crystal & space group & case & theory & remark & result & observed \\
\hline
tetragonal Cu$_{2}$Sn & P4/nmm & - & DFT-HSE06 & - & theoretical band-gap energy 0.00 eV & - \\
hexagonal FrLaO$_{2}$ & P6$_{3}$/mmc & - & DFT-r2SCAN & - & density ρ 7.476 g/cm³; average distance from each atom to its closest neighbor 2.663 Å; lattice constant a 3.798 Å; c 14.01 Å; mean bond length between the La site and its 6 nearest neighbours 2.483 Å & - \\
monoclinic Sr$_{2}$PdTeO$_{6}$ & C2/m & - & PET-OMAD-S (machine-learned potential) & without LO-TO splitting & maximum zone-center phonon frequency (no LO-TO splitting) 663 cm⁻¹ & - \\
Sc2ZrGaC & P4/mmm & - & DFT-r2SCAN & - & atomic volume 17.8 A^3/atom & - \\
orthorhombic InAl$_{3}$AsBi$_{3}$ & Amm2 & at the lattice parameters of InAl$_{3}$AsSb$_{3}$ & HISS+SOC & doubtful: the gap is so narrow that the bands may be crossed or inverted & theoretical band-gap energy 0.10 eV & - \\
rhombohedral Al$_{2}$TeSe & R3m & - & rev-vdW-DF2 & - & elastic constant C$_{13}$ 9.71 GPa; elastic constant C$_{33}$ 29.43 GPa; elastic constant C$_{44}$ 7.91 GPa; Poisson's ratio (Voigt–Reuss–Hill average) 0.250 & - \\
Mg4SnSe2Te3 & R3m & - & DFT-PBEsol & without LO-TO splitting & maximum zone-center phonon frequency (no LO-TO splitting) 286 cm⁻¹ & - \\
orthorhombic nickel ditelluride & Pnnm & - & OFR2 & - & E$_{f}$ -0.20 eV atom⁻¹ & NiTe2 (P-3m1): formation enthalpy -21 kcal/mol (298 K) \\
monoclinic scandium orthoniobate & C2/m & ε$_{biax}$ = +0.8% in the (001) plane & DFT-r2SCAN & - & theoretical band-gap energy 3.70 eV & unstrained ScNbO4 (monoclinic wolframite-type, P2/c): band gap 4.8 eV (powder, UV-vis diffuse reflectance) \\
rhombohedral InAl$_{3}$P$_{2}$As$_{2}$ & R3m & (0001)-plane biaxial strain: +2%, cell clamped out of plane & DFT-PBEsol & - & elastic strain energy 9.881 meV atom⁻¹; average of the two in-plane principal stresses (tension taken as positive) 3.322 GPa & - \\
BaSrCdF6 & Imm2 & - & DFT-r2SCAN & - & theoretical band-gap energy 5.49 eV & - \\
orthorhombic Hf$_{5}$Au & Cmmm & - & PET-MAD-S 1.6 (machine-learned potential) & doubtful: it relaxed to a cell whose proportions differ from the given one's by over 8%; without LO-TO splitting & maximum zone-center phonon frequency (no LO-TO splitting) 155 cm⁻¹ & - \\
CdI2-type SiS2 & P-3m1 & -0.5% uniaxial strain along [11-20] & optB88-vdW & without LO-TO splitting & maximum zone-center phonon frequency (no LO-TO splitting) 552 cm⁻¹ & unstrained SiS2 (bulk chain structure of edge-sharing tetrahedra, Ibam): highest zone-centre phonon 630 cm⁻¹ (Raman) \\
tetragonal MgGa$_{2}$GeN$_{4}$ & I$\bar{4}$2m & - & r2SCAN+rVV10 & - & E$_{f}$ -0.73 eV atom⁻¹ & - \\
orthorhombic Ti$_{2}$MoAl$_{5}$ & Pmmm & - & PET-OMAD-S (machine-learned potential) & - & compression modulus 121 GPa & - \\
La3Ga2 & I4/mmm & - & DFT-r2SCAN & without LO-TO splitting & maximum zone-center phonon frequency (no LO-TO splitting) 126 cm⁻¹ & - \\
trigonal Mg$_{2}$ZnAs$_{2}$ & P3m1 & ε$_{biax}$ = -2.25% in the (0001) plane & DFT-PBEsol & - & atomic volume 19.2 A^3/atom & - \\
trigonal caesium zirconium chloride & P$\bar{3}$m1 & uniaxial [1$\bar{1}$00] strain of +0.5% & HSE12+SOC & without LO-TO splitting & maximum zone-center phonon frequency (no LO-TO splitting) 323 cm⁻¹ & - \\
tetragonal Y$_{2}$RuZn & P4/mmm & - & DFT-r2SCAN & - & E$_{f}$ -0.41 eV atom⁻¹ & - \\
rhombohedral Hf$_{2}$TiN$_{2}$ & R$\bar{3}$m & - & DFT-r2SCAN & - & theoretical band-gap energy 0.00 eV & - \\
GaAl2N2P & Cm & +1.2% biaxial strain in the (100) plane & MS0 & - & atomic volume 13.7 A^3/atom & - \\
HfZr2MoN4 & P-6m2 & - & DFT-HSE06 & - & E$_{f}$ -1.29 eV atom⁻¹ & - \\
orthorhombic NbNi$_{5}$ & Cmmm & - & DFT-HSE06 & doubtful: the average over energy may be far from the value at the Fermi level itself, and can even change the other way & electronic density of states near the Fermi level (within about 0.2 eV) 0.448 states/eV per atom & - \\
Sc2Te & P63mc & - & DFT-PBEsol & - & elastic constant C$_{33}$ 102.1 GPa; elastic constant C$_{44}$ 34.73 GPa; Poisson's ratio (Voigt–Reuss–Hill average) 0.321; longitudinal sound speed in the polycrystalline material 4.394 km s⁻¹; transverse sound velocity v$_{t}$ of the polycrystalline aggregate 2.257 km s⁻¹; elastic-constant Debye temperature T$_{D}$ 256.5 K & - \\
tetragonal Zn$_{5}$OSe$_{4}$ & I$\bar{4}$m2 & - & r2SCAN+D3(BJ) & - & atomic volume 19.7 A^3/atom & - \\
monoclinic Li$_{3}$H$_{3}$ICl$_{2}$Br$_{3}$ & Cm & - & PET-OMat-S (machine-learned potential) & - & E$_{f}$ -1.05 eV atom⁻¹ & - \\
trigonal Rb$_{2}$LaScS$_{4}$ & P$\bar{3}$m1 & - & DFT-r2SCAN & - & atomic volume 27.6 A^3/atom & - \\
La2P & I41/amd & - & DFT (LDA) & - & electronic density of states near the Fermi level (within about 0.2 eV) 1.359 states/eV per atom & - \\
tetragonal Sc$_{3}$Ru$_{2}$Au & P4/mmm & - & DFT-r2SCAN & - & electronic density of states near the Fermi level (within about 0.4 eV) 0.398 states/eV per atom & - \\
orthorhombic LaPd$_{2}$Al & Pmmn & at the lattice parameters of SrPd$_{2}$Al & HSE12s+SOC & - & theoretical band-gap energy 0.00 eV & - \\
hexagonal Mn$_{3}$Pb & P6$_{3}$/mmc & - & DFT-PBEsol & - & atomic volume 14.0 A^3/atom & - \\
Mg2SSe & P-4m2 & -2.4% uniaxial strain along [001] & vdW-DF2 & - & theoretical band-gap energy 2.80 eV & - \\